Simulation summary

- Cs1 O1 Rb1 (space group F-43m, No. 216), biaxial ε∥ = -0.5%, (001) plane: GW (G0W0 from PBEsol) calculated Eg (direct) 3.377 eV
- HgZn3Te4 (space group Amm2), -3% uniaxial strain along [010], other dimensions held: mBJ calculated Eg (direct) 1.482 eV
- Mg3 Se1 Te2 (space group P3m1, No. 156), biaxial ε∥ = +0.5%, (0001) plane: HSE06@PBE calculated Eg (direct) 2.678 eV
- hexagonal ZnTe (space group P6_3mc, No. 186): GLLB-SC calculated Eg (direct) 2.116 eV; vs observed: ZnTe (P63mc): band gap = 2.3 eV (nanostructure, micro-photoluminescence of single nanowires at room temperature)
- La2YAlO6 (space group P4/mmm): PBEsol calculated Eg (direct) 1.714 eV
- Al2 B1 Ga1 N4 (space group Amm2, No. 38): HSE06@PBE calculated Eg (direct) 3.309 eV
- zinc-blende InP (space group F-43m), -1% biaxial strain in the (001) plane: HSE06 calculated Eg (direct) 1.355 eV; vs observed: unstrained InP (F-43m): band gap = 1.3 eV (300 K)
- Nb1 S5 Ta1 (space group Cm, No. 8): HSE06@PBE calculated Eg (direct) 1.573 eV
- orthorhombic SiS2 (space group Ibam), -2.25% uniaxial strain along [010]: LDA calculated Eg (direct) 2.743 eV
- cubic SrZrO3 (space group Pm-3m, No. 221): GW (G0W0 from PBEsol) calculated Eg (direct) 5.332 eV
- WMoSSe3 (space group P3m1), -2.25% biaxial strain in the (0001) plane: LDA calculated Eg (direct) 1.558 eV
- S2 Sn1 (space group I-42d, No. 122): LDA calculated Eg (direct) 1.420 eV; vs observed: S2 Sn1 (CdI2 type, P-3m1): smallest direct gap = 2.88 eV (single crystal, forbidden direct transitions, optical absorption)
- C8 Si7 Sn1 (space group P3m1, No. 156), +1.6% equibiaxial strain in (0001), other strain components zero: HSE06@PBE calculated Eg (direct) 3.712 eV
- Ga4 Se3 Te1 (space group P3m1, No. 156): PBE+D3(BJ) calculated Eg (direct) 0.460 eV
- Ag2 K2 Se1 Te1 (space group P4mm, No. 99), biaxial ε∥ = +2%, (001) plane: HSE06 calculated Eg (direct) 1.290 eV
- In5GaP6 (space group P3m1), -1.5% uniaxial strain along [0001]: HSE06@PBE calculated Eg (direct) 1.150 eV
- chalcopyrite MgSnAs2: HSE06@PBE calculated Eg (direct) 1.156 eV
- hexagonal-diamond Ge, biaxial ε∥ = -3%, (0001) plane: r2SCAN calculated Eg (direct) 0.373 eV
- cubic Ba2BiTaO6: PBEsol calculated Eg (direct) 2.528 eV; vs observed: Ba2BiTaO6 (R-3): band gap = 3.2 eV (film, 40 nm, optical absorption)
- BP (space group P63/mmc), -0.5% uniaxial strain along [1-100]: r2SCAN (remark: doubtful: the gap is so narrow that the bands may be crossed or inverted) calculated Eg (direct) 0.212 eV; vs observed: BP (F-43m): smallest direct gap = 4.25 eV (film, photo- and electroreflectance)
- Al3 O6 Y1 (space group C2/m, No. 12), biaxial ε∥ = -1.2%, (001) plane: LDA calculated Eg (direct) 4.691 eV
- ScGaSi2O7 (space group C2): HSE06 calculated Eg (direct) 5.853 eV
- vacancy-ordered double perovskite K2PtBr6 (space group Fm-3m): HSE06@PBE calculated Eg (direct) 2.180 eV
- NaCl-type SrO: HSE06 calculated Eg (direct) 4.888 eV; vs observed: smallest direct gap = 5.79 eV (NaCl type, single crystal, 2 K, direct gap at X point)